Calculated properties

## Hf5Sn3 (P6_3/mcm, hexagonal)
DFT (r2SCAN) results
atomization energy per atom: 5.63 eV/atom

## ferroelectric LiTaO3 (R3c), on the r2SCAN structure
r2SCAN with independent particles and HSE06's gap, where absorption reaches 1 per μm results
calculated optical (excitonic) gap: 5.47 eV
measured: band gap 4.6 eV

## PtSe2 (platinum diselenide) (P-3m1, trigonal), structure relaxed with r2SCAN+rVV10
PBEsol-1/2 results
calculated VBM–CBM gap: 0.48 eV
measured: PtSe2 (1T, P-3m1): band gap 0.62 eV (film, bilayer, scanning tunneling spectroscopy)

## rutile ruthenium dioxide
AM05 results
atomic volume: 10.3 Å³ per atom
measured: volume 10.46 Å³/atom (diffraction)

## rock-salt KCl (Fm-3m)
vdW-DF2 results
formation energy from the elements: -2.28 eV/atom
measured: formation enthalpy -436.5 kJ/mol (298 K)

## stannite Cu2CdSnSe4 (I-42m)
hybrid DFT (HSE06) results
formation energy from the elements: -0.50 eV/atom

## BaSm2ZnO5 (Pnma)
PBE+D3 results
formation energy from the elements: -2.88 eV/atom

## LuFe2O4 (R-3m, rhombohedral)
revPBE+D3 results
remark: D3 may have made this false; in its own antiferromagnetic order
net magnetic moment μ: 0.00 Bohr magnetons per atom
measured: net moment 0.414 μB/atom (a saturated moment, from the magnetisation)

## 9R-BaRuO3 (R-3m)
optB86b-vdW results
atomic volume: 13.7 Å³ per atom
measured: volume 13.78 Å³/atom (diffraction)

## fcc calcium
DFT (PBEsol) results
a-axis length: 5.455 angstrom
measured: a = 5.58 Å

## monoclinic germanium phosphide (C2/m, monoclinic)
DFT (PBEsol) results
formation energy from the elements: -0.02 eV/atom
measured: formation enthalpy -21 kJ/mol (298.15 K)

## wakefieldite (yttrium orthovanadate)
DFT (r2SCAN) results
a-axis length: 7.129 angstrom
unit-cell edge length c: 6.284 angstrom
measured: a = 7.13 Å (ZrSiO4 type)

## tetragonal spinel lithium zinc niobate
DFT (PBE) results
remark: of the electrons alone, at long wavelengths
refraction index: 2.13
n_max − n_min: 0.0573

## perovskite potassium copper fluoride (I4/mcm, tetragonal)
optB86b-vdW results
spin magnetic moment of Cu: 0.58 μB
measured: ordered moment 0.54 μB (tetragonal D4h^18, for Cu, 4.2 K)

## NaBrO3 (sodium bromate) (P2_13, cubic)
DFT (r2SCAN) results
a-axis length: 6.671 angstrom
measured: a = 6.72 Å (G0_1 (NaClO3 type), diffraction)

## BaCuB2O5 (C2, monoclinic)
r2SCAN+U results
spin magnetic moment of Cu: 0.70 μB

## cadmium tin phosphide chalcopyrite
HSEsol results
static k value: 12.3
measured: static permittivity 11.8 (chalcopyrite)

## Ga2Sn2S5 (Pna2_1, orthorhombic)
DFT (r2SCAN) results
formation energy from the elements: -0.69 eV/atom

## tetragonal thallium monoselenide, structure relaxed with r2SCAN+rVV10
G₀W₀@r2SCAN results
calculated VBM–CBM gap: 0.71 eV
measured: band gap 0.75 eV (tetragonal)

## fcc Ir (Fm-3m)
PBE+D3 results
aggregate shear modulus: 240 GPa
orientation-averaged Young's modulus: 593 GPa
isotropic transverse contraction ratio: 0.237
C11: 629 GPa
C12: 250 GPa
C13: 250 GPa
measured: shear modulus 214 GPa, Young's modulus 517 GPa (polycrystal, annealed), Poisson's ratio 0.26, C11 596 GPa (0 K), C12 242 GPa (fcc, 298 K)

## CaO (calcium oxide)
optB86b-vdW results
remark: without LO-TO splitting
highest phonon wavenumber at q = 0 (without LO–TO splitting): 280 1/cm
measured: highest zone-centre phonon 295 cm⁻¹ (infrared dielectric response)

## CaF2 (calcium fluoride) (Fm-3m, cubic)
revPBE results
C33: 142 GPa
C44: 24.1 GPa
C66: 24.1 GPa
measured: C44 33.9 GPa (fluorite, single crystal, 298 K), C66 33.8 GPa (fluorite, single crystal)

## ZnTe (zinc telluride)
PBEsol, at 300 K with vibrations, on the crystal relaxed again in that results
atomic volume: 28.2 Å³ per atom
measured: volume 28.22 Å³/atom (diffraction)

## orthorhombic perovskite thulium orthoferrite, geometry optimized with r2SCAN
hybrid DFT (HSE06) results
remark: on the structure from r²SCAN
electronic part of the relative permittivity (ε_el): 4.93

## bcc sodium
revTPSS results
atomic volume: 37.4 Å³ per atom
measured: volume 37.98 Å³/atom (78 K, diffraction)

## cubic sodium chlorate
BLYP results
formation energy from the elements: -0.58 eV/atom
measured: formation enthalpy -83.6 kcal/mol, or -0.725 eV/atom (291 K)

## penroseite (nickel diselenide)
PBE+U results
spin magnetic moment of Ni: 1.46 μB

## B-type samarium oxide
SCAN results
formation energy from the elements: -3.73 eV/atom
measured: formation enthalpy -1823 kJ/mol (monoclinic, 298 K)

## Bi4GeTe7 (P-3m1, trigonal)
optB88-vdW results
formation energy from the elements: -0.20 eV/atom
measured: formation enthalpy -231.7 kJ/mol (298 K, EMF)

## LuN (Fm-3m)
BLYP results
formation energy from the elements: -1.76 eV/atom
measured: formation enthalpy -339 kJ/mol (rock salt)

## half-Heusler MnPtSn (F-43m, cubic)
PET-OMATPES (a learned potential that was trained on r2SCAN), at its own relaxed structure and not DFT's results
formation energy from the elements: -0.61 eV/atom

## chalcopyrite zinc germanium arsenide (I-42d, tetragonal)
optB88-vdW results
C33: 92.9 GPa
C44: 48.3 GPa
C66: 47.3 GPa